monoclinic Y<sub>2</sub>Mo<sub>4</sub>O<sub>15</sub> (No. 14) was studied in r2SCANh, where its computed band gap equals 4.65 eV. In the lab, Y2Mo4O15 (P21/c) shows an optical gap of 3.5 eV (roughly, from a Tauc plot for an indirect gap, at an unstated temperature, by diffuse reflectance, on a powder).
Within r2SCANh, rhombohedral SnP<sub>2</sub>S<sub>6</sub> (No. 146) is found to have a formation enthalpy of -0.37 eV/atom.
orthorhombic K<sub>3</sub>Cu<sub>3</sub>Th<sub>2</sub>S<sub>7</sub> (No. 63) (r²SCAN-relaxed geometry) was studied in DD-r2SCANH with spin-orbit coupling, where its computed E<sub>g</sub> (direct) equals 2.82 eV. Measurements on K3Cu3Th2S7 (Cmcm) find an optical gap of 2.49 eV (at an unstated temperature, by optical spectroscopy).
tetragonal BaNd<sub>2</sub>ZnO<sub>5</sub> (No. 140) was studied in r2SCAN0, where its optical dielectric constant equals 3.97.
Within DFT-HSE06, tetragonal NH<sub>6</sub>AsO<sub>4</sub> (No. 122) is found to have a computed E<sub>g</sub> (direct) of 6.43 eV.
Within DFT-PBE, tetragonal La<sub>2</sub>O<sub>2</sub>Te (No. 139) is found to have a formation enthalpy of -3.00 eV/atom.
Within AM05, B2 TlCl is found to have a second-order elastic constant C<sub>33</sub> of 42.4 GPa, a second-order elastic constant C<sub>44</sub> of 7.4 GPa and a second-order elastic constant C<sub>66</sub> of 7.4 GPa. Experimentally, TlCl (Pm-3m) has a C44 of 7.84 GPa (cubic, single crystal, 298 K).
Within revPBE, RbPSe6 (Pca21) (remark: it relaxed far from the starting structure) is found to have a computed E<sub>g</sub> (direct) of 1.78 eV.
trigonal Mg<sub>3</sub>Bi<sub>2</sub> was studied in optB88-vdW, where its computed band gap equals 0.00 eV. Experimentally, Mg3Bi2 (amorphous) has an optical gap of 0.15 eV (film, possibly lowered by composition fluctuations, optical measurements).
rock-salt YbS was studied in MS2, where its unit-cell parameter a equals 5.507 angstrom. In experiments on it, a = 5.692 Å.
Within revPBE+D3, LiF (Fm-3m) is found to have a mean atomic volume of 8.0 Å3/atom. In experiments on it, the volume is 8.17 Å³/atom (diffraction).
Within r2SCANh, cotunnite-type PbBr2 (Pnma) (on the r2SCAN+rVV10 structure) is found to have a computed E<sub>g</sub> (direct) of 4.27 eV. Experimentally, PbBr2 (Pnma) has a band gap of 4.1 eV (8 K, two-photon excitation spectroscopy).
trigonal Pt<sub>2</sub>Al<sub>3</sub> (No. 164) was studied in AM05, where its unit-cell parameter a equals 4.202 angstrom and its lattice parameter c equals 5.176 angstrom. In the lab, it shows a = 4.207, c = 5.173 Å (Ni2Al3 type, powder XRD with LaB6 standard).
tetragonal TlInTe<sub>2</sub> (No. 140) was studied in DFT-PBE, where its mean atomic volume equals 34.7 Å3/atom. Experiment gives it a volume of 32.38 Å³/atom (diffraction).
Within DFT-HSE06, KAl3(SO4)2(OH)6 (R-3m) is found to have a second-order elastic constant C<sub>33</sub> of 58.3 GPa, a second-order elastic constant C<sub>44</sub> of 36.3 GPa and a second-order elastic constant C<sub>66</sub> of 67.5 GPa.
Within CAM-B3LYP, monoclinic Ba<sub>2</sub>V<sub>2</sub>Te<sub>2</sub>O<sub>11</sub> (No. 11) (r²SCAN-relaxed geometry) is found to have a computed E<sub>g</sub> (direct) of 7.71 eV.
Within revPBE, NaCl-type CsH is found to have a formation enthalpy of -0.11 eV/atom. In experiments on CsH (Fm-3m), the formation enthalpy is -54.19 kJ/mol (powder, 298.15 K, National Bureau of Standards evaluation of thermochemical measurements).
Within revPBE, Fe2TiO4 (Imma) is found to have a formation enthalpy of -1.70 eV/atom. Experiment gives Fe2TiO4 (ulvospinel, Fd-3m) a formation enthalpy of -1488.5 kJ/mol (298 K).
tetragonal Fe2B (I4/mcm) was studied in AM05, where its unit-cell parameter a equals 4.980 angstrom and its lattice parameter c equals 4.139 angstrom. Measurements on it find a = 5.11 Å.
Within r2SCANh, ZnAs (Pbca) is found to have a mean atomic volume of 19.4 Å3/atom. Experiment gives it a volume of 19.49 Å³/atom (300 K, diffraction).
wurtzite ZnO (P63mc) was studied in DFT-r2SCAN, where its formation enthalpy equals -1.63 eV/atom. In the lab, ZnO (P63mc) shows a formation enthalpy of -350.5 kJ/mol (hexagonal, 298 K).
Within optB88-vdW, rock-salt SnTe is found to have a bulk modulus B of 42 GPa. As measured, SnTe (Fm-3m) has a bulk modulus of 42 GPa (NaCl type, mean cation polyhedral modulus, equals crystal's by symmetry).
Within PBE0, rhombohedral Li<sub>2</sub>MoO<sub>4</sub> (No. 148) is found to have a unit-cell parameter a of 14.360 angstrom and a lattice parameter c of 9.569 angstrom. Experimentally, it has a = 14.24 Å.
Within PET-OMATPES (a learned potential that was trained on r2SCAN), at its own relaxed structure and not DFT's, cubic HgF<sub>2</sub> is found to have a mean atomic volume of 14.3 Å3/atom. As measured, it has a volume of 14.17 Å³/atom (diffraction).
srebrodolskite (Ca<sub>2</sub>Fe<sub>2</sub>O<sub>5</sub>) was studied in optB88-vdW, where its unit-cell parameter a equals 5.452 angstrom, its lattice parameter b equals 14.735 angstrom and its lattice parameter c equals 5.544 angstrom. In experiments on Ca2Fe2O5 (Pnma), a = 5.429, b = 14.771, c = 5.559 Å (diffraction, on the paper's own axes).
Within HSE06+D3, MoF5 (C2/m) (remark: D3 may have made this false) is found to have a formation enthalpy of -2.50 eV/atom. In experiments on MoF5 (C2/m), the formation enthalpy is -1385 kJ/mol.
Within SCAN, tetragonal LuAg<sub>2</sub> (No. 139) is found to have a formation enthalpy of -0.36 eV/atom.
Within DFT (LDA), CsCdInTe3 (C2/c) (remark: it relaxed far from the starting structure) is found to have a mean atomic volume of 37.8 Å3/atom. As measured, it has a volume of 39.58 Å³/atom (293 K, diffraction).
t-Na<sub>3</sub>SbS<sub>4</sub> was studied in PBE+D3, where its formation enthalpy equals -0.84 eV/atom.
Within RPBE, szomolnokite (FeSO<sub>4</sub>·H<sub>2</sub>O) (No. 15) is found to have a mean atomic volume of 11.4 Å3/atom. Experimentally, it has a volume of 10.10 Å³/atom (113 K, diffraction).
galenobismutite (PbBi<sub>2</sub>S<sub>4</sub>) was studied in DFT-r2SCAN (remark: it relaxed far from the starting structure), where its atomisation energy per atom equals 3.22 eV/atom.
Within PET-MAD, harmonic, on a structure that the potential relaxed and DFT didn't, zinc-blende InP (remark: without LO-TO splitting) is found to have a maximum zone-center phonon frequency (no LO-TO splitting) of 292 1/cm. Experimentally, it has a highest zone-centre phonon of 306.9 cm⁻¹ (zinc blende (B3), confocal micro-Raman).